First-principles data

PET-MAD-S 1.6 (machine-learned potential) predicts that Ba8NBi4F (space group C2/m) (uniaxial strain ε = +1% along [001]) has an atomic volume of 38.7 Å3/atom. PET-OMat-S (machine-learned potential) gives ZnAl2S4 (space group Fd-3m) (uniaxial strain ε = +1.6% along [110]) an atomic volume of 18.4 Å3/atom. In the lab, unstrained ZnAl2S4 (Fd-3m) shows a volume of 17.88 Å³/atom (diffraction). PBEsol gives Ta2MoHg (space group Fm-3m) (12 GPa) an atomic volume of 16.6 Å3/atom. PET-OMAD-S (machine-learned potential) gives WO3 (space group P21/c) an atomic volume of 13.7 Å3/atom. Measurements on WO3 (P4/nmm) find a volume of 13.83 Å³/atom (diffraction). PBE predicts that RuCo2NiSi4 (space group R-3m) has an atomic volume of 11.4 Å3/atom. PBE predicts that ZrTi2Zn2Sn2 (space group Fmmm) ((010) in-plane biaxial strain of -2%) has an atomic volume of 18.2 Å3/atom. rigid-ion Morse (force field) predicts that Sr2CaO3 (space group P-3m1) (+2.4% biaxial strain in the (0001) plane) has an atomic volume of 16.2 Å3/atom. PBEsol gives ScAlO3 (space group R3c) an atomic volume of 9.8 Å3/atom. When ScAlO3 (Pnma) is measured, the volume is 9.30 Å³/atom (283 K, diffraction). PET-OMat-S (machine-learned potential) gives rhombohedral GeSe an atomic volume of 23.9 Å3/atom. In experiments on GeSe (Pnma), the volume is 22.91 Å³/atom (diffraction). PET-OMAD-S (machine-learned potential) predicts that HfZrNb2O8 (space group P2/m) (uniaxial strain ε = +1.5% along [010]) has an atomic volume of 10.4 Å3/atom. MACE-MPA-0 (machine-learned potential) predicts that stannite-type Cu2ZnSnS4 (uniaxial strain ε = +1% along [001]) has an atomic volume of 20.5 Å3/atom. As measured, unstrained Cu2ZnSnS4 (I-4) has a volume of 20.02 Å³/atom (293 K, diffraction). MACE-MPA-0 (machine-learned potential) predicts that Pb2HfTiO6 (space group P4mm) (started as P4mm) has an atomic volume of 14.0 Å3/atom. LDA predicts that InAlPSb (space group Pmm2) has an atomic volume of 26.3 Å3/atom. r2SCAN gives Ba2LaTaO6 (space group R-3) ((0001) in-plane biaxial strain of +4.5%) an atomic volume of 17.1 Å3/atom. MACE-MPA-0 (machine-learned potential) predicts that Fe2AlB2 (space group Cmmm) has an atomic volume of 8.6 Å3/atom. Measurements on it find a volume of 9.28 Å³/atom (diffraction). SevenNet-l3i5 (machine-learned potential) gives HfZrTi2N4 (space group Pmmm) ((100) in-plane biaxial strain of +1.2%) an atomic volume of 11.1 Å3/atom. PBEsol gives HfZr2TiN4 (space group C2/m) (+2% uniaxial strain along [001]) an atomic volume of 11.2 Å3/atom. SevenNet-l3i5 (machine-learned potential) predicts that MnS2 (space group Pnnm) (-0.75% uniaxial strain along [100]) has an atomic volume of 14.1 Å3/atom. As measured, unstrained MnS2 (Pa-3) has a volume of 18.76 Å³/atom (diffraction). PBEsol gives K2Si2O5 (space group I41/a) (-1% biaxial strain in the (110) plane) an atomic volume of 16.3 Å3/atom. Measurements on unstrained K2Si2O5 (Cc) find a volume of 15.15 Å³/atom (150 K, diffraction). PBE+D3(BJ) gives HfSnS2Se2 (space group P3m1) (2 GPa) an atomic volume of 22.5 Å3/atom. PBE predicts that Hf5SiN8 (space group I-4) has an atomic volume of 13.0 Å3/atom. PET-MAD-S 1.6+D3(BJ) (machine-learned potential) predicts that W4S3Se5 (space group P3m1) (+1% biaxial strain in the (0001) plane) has an atomic volume of 20.0 Å3/atom. LDA gives CuGaCd (space group Pmmm) an atomic volume of 17.3 Å3/atom. PBE+D3(BJ) predicts that CdI2-type SnSe2 has an atomic volume of 25.6 Å3/atom. Measurements on SnSe2 (P-3m1) find a volume of 25.73 Å³/atom (diffraction).